First-principles data

r2SCAN+rVV10 gives IrPdMg2 (Fm-3m) a calculated band gap of 0.00 eV.
HSE06 predicts that Ba2 In2 O5 (P4/mmm, no. 123) (lattice fixed to that of Ba2Sc2O5) has a calculated band gap of 1.55 eV. In the lab, Ba2 In2 O5 (Ima2) shows an optical gap of 2.94 eV (at an unstated temperature, by diffuse reflectance spectroscopy, on a polycrystal).
r²SCAN gives Cd2 S1 Se2 Te1 Zn2 (P1, no. 1) a calculated band gap of 1.35 eV.
LDA gives SnCd3Te4 (I-42m) a calculated smallest direct gap of 1.393 eV.
TM gives Be1 K2 P2 Rb2 (R-3m, no. 166) a harmonic mean of the directional hole effective masses of 1.876 mₑ.
r²SCAN gives C4 Hf1 Mo2 Ta1 (Cmmm, no. 65) a ΔHf of -0.42 eV per atom.
HSE06 predicts that Cd1 Ga1 Sc2 (Immm, no. 71) has a calculated band gap of 0.00 eV.
LDA predicts that Cd3SnSe4 (I-42m) has an electron effective mass m* of 0.28 mₑ.
PET-OMat-S (machine-learned potential) predicts that Ba2 Mn1 O3 (Immm, no. 71) (lattice fixed to that of Sr2MnO3) (remark: without LO-TO splitting) has a highest Γ-point phonon frequency of 539 1/cm.
PBEsol+D3 gives Cd3 Ga1 In2 P3 Se3 (Cm, no. 8) (under 3 GPa pressure) a calculated smallest direct gap of 0.645 eV.
HSE06 gives Co1 Ta2 (I4/mcm, no. 140) (+2% biaxial strain in (110), no Poisson relaxation) (remark: doubtful: the average over energy may be far from the value at the Fermi level itself, and can even change the other way) a density of states within about 0.2 eV of the Fermi energy of 0.692 states/eV per atom.
PET-OMAD-S (machine-learned potential) predicts that B1 In4 P1 Sb4 (R3m, no. 160) has a ΔHf of 0.16 eV per atom.
LDA gives Sb1 Sc2 Sn1 (R-3m, no. 166) a mean atomic volume of 23.7 A^3/atom.
DD-r2SCANH predicts that La1 O6 Pb1 Sb1 (P312, no. 149) (under 10 GPa pressure) has a calculated smallest direct gap of 5.143 eV.
SevenNet-0 (machine-learned potential) gives Ba1 Rh1 Si3 (I4mm, no. 107) a min. optical phonon freq. at Γ (imag. as negative) of 76.50 1/cm.
r²SCAN predicts that Fe1 Rh1 Zr2 (P4/mmm, no. 123) has a total magnetic moment per atom of 0.21 Bohr magnetons per atom.
HSE06 predicts that Co2 Cs1 P2 (I4/mmm, no. 139) (ε_[001] = -1.6%, uniaxial) (remark: without LO-TO splitting) has a highest Γ-point phonon frequency of 417 1/cm.
PET-MAD-S 1.6+D3(BJ) (machine-learned potential) gives Ca2 Cl6 Cs1 Na1 (R3, no. 146) a mean atomic volume of 29.1 A^3/atom.
M06-SX gives zinc-blende BeS (F-43m, no. 216) (ε_[001] = +2%, uniaxial) a calculated band gap of 4.09 eV. Experiment gives unstrained BeS (F-43m) a band gap of 5.5 eV.
PBEsol gives Ag1 Au1 Hg1 Se1 Si1 Te3 (P1, no. 1) (remark: without LO-TO splitting) a highest Γ-point phonon frequency of 381 1/cm.
evGW0@PBEsol predicts that As1 Cd1 Ga1 S1 (R3m, no. 160) (+2% biaxial strain in (0001), no Poisson relaxation) has a calculated smallest direct gap of 1.187 eV.
r2SCAN-L gives As1 Cd1 Pd5 (P4/mmm, no. 123) a density of states within about 0.2 eV of the Fermi energy of 0.350 states/eV per atom.
LDA (VWN) gives Bi1 In1 O2 (P63/mmc, no. 194) (-3.6% biaxial strain in (11-20), no Poisson relaxation) a calculated band gap of 0.00 eV.
PET-OMat-S (machine-learned potential) predicts that Cr3 Hf2 Mn1 (R-3m, no. 166) (ε_[11-20] = +3.6%, uniaxial) has an elastic strain energy of 9.665 meV atom⁻¹ and a stress along the uniaxial loading direction (positive for tension) of 6.038 GPa.